DFT results

formula	space group	case	functional	remark	result	lab value
trigonal Y-Pt-Cu-Al compound Y$_2$Pt$_3$CuAl$_2$	P3m1, #156	-	r2SCAN+rVV10	-	ΔE$_f$ -1.06 eV/atom	-
Zr2W3N5	P-6m2	-	MS-PBEl	-	electronic DOS in a window of about ±0.2 eV centered on the Fermi energy 0.269 states/eV per atom	-
tetragonal Sr$_2$Ag$_2$SiGe	P4mm, #99	-	PBEsol	-	ΔE$_f$ -0.37 eV/atom	-
hexagonal strontium iodide (SrI$_2$)	P$\bar{6}$2m, #189	on the lattice of BaI2	PBEsol	-	lowest Γ-point phonon frequency excluding acoustic modes (imaginary reported as negative) -25.99 cm-1; average ε$_∞$ 4.511; mean long-wavelength refractive index 2.124; linear birefringence (e-ray index minus o-ray index) -0.025	SrI2 (Pbca): refractive index = 2.05 (at 435 nm, Eu-doped scintillator, at emission maximum)
monoclinic Ta-Nb-Pt compound TaNb$_3$Pt	Cm, #8	-	PBEsol	-	cell volume per atom 16.9 Å3/atom	-
trigonal sodium tin fluoride (Na$_2$SnF$_6$)	P$\bar{3}$1m, #162	-	AM05	-	conduction-band effective mass 0.68 m0	-
hexagonal Ba-Cd compound BaCd$_5$	P6/mmm, #191	on the lattice of BaAg5	r2SCAN+SOC	doubtful	electronic DOS in a window of about ±0.2 eV centered on the Fermi energy 0.356 states/eV per atom	-
tetragonal AgAuAlGaSe$_4$	I$\bar{4}$, #82	-	r2SCAN+rVV10	-	conduction-band effective mass 0.09 m0	-
trigonal Ba$_3$Sc$_3$Ge$_2$SbO$_{14}$	P321, #150	-	r²SCAN	-	ρ 4.798 g/cm3; average nearest-neighbor distance 1.972 Å; lattice parameter a 8.760 Å; cell parameter along the c axis 5.406 Å; average distance from the Sc site to its 4 nearest neighbors 1.996 Å	-
FeCo2NiN	P4/mmm	-	HSE06	-	compression modulus 182 GPa	-
corundum-type In$_2$S$_3$	-	-2% biaxial strain in the (11-20) plane	HSE06	-	lattice parameter a 6.522 Å; cell parameter along the c axis 17.31 Å; ρ 4.991 g/cm3; average nearest-neighbor distance 2.531 Å; shortest S–X distance (X in the first shell) 2.525 Å; largest S–ligand distance in the first coordination shell 2.731 Å	unstrained In2S3 (I41/amd): density = 4.63 g/cm³; unstrained In2S3 (R-3c): a = 6.561, c = 17.57 Å (diffraction)
triclinic Pb$_3$Sn$_3$Se$_2$S$_4$	P1, #1	-	BEEF-vdW	-	cell volume per atom 29.5 Å3/atom	-
InSc2Hf	P4/mmm	-	PBEsol	-	compression modulus 80 GPa	-
orthorhombic ZrTiSi$_2$O$_8$	Immm, #71	on the lattice of ZrTiGe2O8	evGW0@r2SCAN	-	calculated minimum direct band gap 3.301 eV	-
monoclinic bismuth indium sulfide (BiInS$_3$)	P2$_1$/m, #11	-	PBEsol	without LO-TO splitting	top zone-centre optical mode 296 cm-1	-
AgAlSeS	I212121	-	MS2	-	cell volume per atom 22.6 Å3/atom	-